DFT results

We ran DD-r2SCANH with spin-orbit coupling on IrOsSiP7 [P1] and found that its computed E_gap is 1.8 eV.

We ran r2SCAN meta-GGA on Ni4GdCsSi4 [P4/mmm] and found that its computed E_gap is 0.0 eV.

When Ag2HgGeSe2S2 [C2] is calculated with HSE06 hybrid DFT, the computed E_gap is 1.1 eV.

When Zn8P2SeS3Br2 [P1] is calculated with HSE06 hybrid DFT, the computed E_gap is 2.7 eV.

We ran HSE06+D3 on (NH4)2ThW6(S2)6(S6)S2Br8Cl6 [P-1] and found that its computed E_gap is 3.0 eV.

We ran HSE06 hybrid DFT on Mg2LiTe2I [Cmc21] and found that its computed E_gap is 3.6 eV.

We ran HSE06 hybrid DFT on ZrPb3O8 [C2/c] and found that its computed E_gap is 1.8 eV.

We ran r2SCAN meta-GGA on Ta2Sr2K2Cs3O8F3 [C2/m] and found that its computed E_gap is 4.4 eV.

When CoGa2 [Fddd] is calculated with HSE06 hybrid DFT, the computed E_gap is 0.0 eV.

We ran HSE06 hybrid DFT on Al4ThC4 [I4/m] and found that its computed E_gap is 0.4 eV.

We ran r2SCAN meta-GGA on lithium niobite [P-6m2] and found that its computed E_gap is 1.9 eV.

As measured, TlInSe2 (I4/mcm) has a band gap of 1.1 eV. When thallium indium diselenide [I-42d] is calculated with HSE06 hybrid DFT, the computed E_gap is 2.4 eV.

When ZnLi4Ge2Te3S4 [Cc] is calculated with HSE06 hybrid DFT, the computed E_gap is 2.7 eV.

We ran HSE06 hybrid DFT on Si39C41 [C2] and found that its computed E_gap is 2.1 eV.

We ran HSE06 hybrid DFT on hafnium molybdate [R-3] and found that its computed E_gap is 5.1 eV.

We ran r2SCAN+rVV10 on Ga2La3Se7 [P3] and found that its computed E_gap is 1.8 eV.

When CuYCaBaTeSe3 [Cmc21] is calculated with HSE06 hybrid DFT, the computed E_gap is 1.7 eV.

When Pd15CsB2S2 [C2] is calculated with r2SCAN meta-GGA, the computed E_gap is 0.0 eV.

When WNH3O3 [Pc] is calculated with HSE06 hybrid DFT, the computed E_gap is 3.4 eV.

Experiment gives NiSi (Pnma) a band gap of 0 eV (metallic, no gap). When nickel monosilicide [Cmcm] is calculated with r2SCAN meta-GGA, the computed E_gap is 0.0 eV.

When Cr4Bi2O15 [C2] is calculated with HSE06 hybrid DFT, the computed E_gap is 3.0 eV.

We ran r2SCAN meta-GGA on VBO4 [C2221] and found that its computed E_gap is 3.1 eV.

Measurements on SrZnO2 (Pnma) find a band gap of 3.95 eV (nanostructure, optical absorption edge). When strontium zinc oxide [Pnma] is calculated with DD-r2SCANH with spin-orbit coupling, the computed E_gap is 5.0 eV.

We ran HSE06 hybrid DFT on NaAgAl2O4 [P-3m1] and found that its computed E_gap is 3.6 eV.